[DFT-r2SCAN] orthorhombic GaCuPdRu (Pmmm, No. 47): DOS within ~0.2 eV of EF = 0.759 states/eV per atom, average Fermi velocity = 3.074 10⁵ m/s, intraband plasma frequency ωp (isotropic average) = 4.578 eV, orientation-averaged ρλ product = 9.698 10⁻¹⁶ Ω m²
[DFT-PBEsol] orthorhombic In2La3 (Immm, No. 71): E_f = -0.44 eV atom⁻¹
[DFT-r2SCAN] monoclinic MoTa5 (C2/m, No. 12): DOS within ~0.2 eV of EF = 0.990 states/eV per atom
[N12] cubic OsNbLiSi (F-43m, No. 216): isotropic shear modulus μ (Hill approximation) = 106.1 GPa, Young's modulus (Voigt–Reuss–Hill average) = 273.8 GPa, elastic stiffness c11 = 310.7 GPa, elastic stiffness c12 = 171.2 GPa, elastic stiffness c44 = 140.5 GPa
[SevenNet-l3i5 (machine-learned potential)] tetragonal Au3Mo2Mg (P4/mmm, No. 123): lowest zone-centre optic mode frequency (negative when imaginary) = 48.28 cm^-1
[DFT-HSE06] monoclinic Cu4Cs4Te3Se (Cm, No. 8), -3% uniaxial strain along [100]: theoretical smallest valence-to-conduction band gap at the same k-point = 2.588 eV
[DFT (LDA)] CaNi2B2 (C2/c) (remark: doubtful: it includes the strain energy of another functional's geometry): E_f = -0.42 eV atom⁻¹
[SG4] AgCuTl2S4 (I-42m) (remark: without LO-TO splitting): maximum zone-center phonon frequency (no LO-TO splitting) = 290 cm^-1
[DFT-r2SCAN] trigonal RuInTlH6 (P312, No. 149): lowest zone-centre optic mode frequency (negative when imaginary) = 32.22 cm^-1
[DFT-r2SCAN] tetragonal Mo2Zr5 (I4/mmm, No. 139) (remark: without LO-TO splitting): maximum zone-center phonon frequency (no LO-TO splitting) = 207 cm^-1
[DFT-PBEsol] kesterite Cu2ZnSnSe4 (I-4), -0.5% biaxial strain in the (100) plane: V/N = 22.6 Å³/atom [measured: unstrained Cu2ZnSnSe4 (I-42m): volume 22.93 Å³/atom (diffraction)]
[DFT-HSE06] tetragonal Al2Ga2InAs5 (I-4m2, No. 119), +1.5% uniaxial strain along [110]: strain averaged over the two transverse directions = -0.465 %
[SevenNet-0 (machine-learned potential)] LaScPt2Zn (I-4m2) (remark: without LO-TO splitting): maximum zone-center phonon frequency (no LO-TO splitting) = 200 cm^-1
[DFT-PBEsol] rhombohedral AlIrF6 (R-3, No. 148): B0 = 47 GPa
[DFT-PBEsol] In3Ga2AlSb6 (P-4m2): elastic stiffness c44 = 29.66 GPa, Poisson's ratio (Voigt–Reuss–Hill average) = 0.284, HV (empirical estimate) = 3.464 GPa, aggregate compressional wave velocity VP = 3.746 km/s, shear sound speed (polycrystalline) = 2.057 km/s, elastic Debye temperature θD = 215.7 K
[PET-OMat-S (machine-learned potential)] rhombohedral ZnK2RbCsAs2 (R3m, No. 160): V/N = 41.6 Å³/atom